Computed values

compound & symmetry & theory & result & experiment \\
\hline
C14 HfMn2 & P63/mmc & GGA-PBE & crystal density 11.32 g/cm³; E$_{hull}$ (compound itself excluded from the hull) -96 meV per atom; cohesive energy (E$_{coh}$) 4.98 eV/atom; N(E$_F$) 1.20 per eV per atom & - \\
H1 Lu2 Nb1 O6 & Pc, #7 & HSE & theoretical direct gap E$_g$^dir 5.06 eV & - \\
Co2 O5 Sb1 & P1, #1 & r²SCAN+U & E$_{form}$ -1.31 eV/atom & - \\
Al1 Co4 Fe3 & Im$\bar{3}$m, #229 & r²SCAN & E$_{form}$ -0.29 eV/atom & - \\
Ba1 O1 Te1 Zn1 & P2$_1$/m, #11 & HSEsol & E$_{form}$ -1.77 eV/atom & - \\
thortveitite-type Mn2P2O7 & C2/m & r²SCAN & magnetic moment per atom 0.00 μB per atom & - \\
Cl2 Cs2 I2 Sn1 & I4/mmm, #139 & HSE & theoretical direct gap E$_g$^dir 2.18 eV; crystal density 3.84 g/cm³; E$_{hull}$ (compound itself excluded from the hull) -8 meV per atom & optical gap = 2.62 eV \\
SrPt3Zn2 & P6/mmm & r²SCAN & magnetic moment per atom 0.00 μB per atom & - \\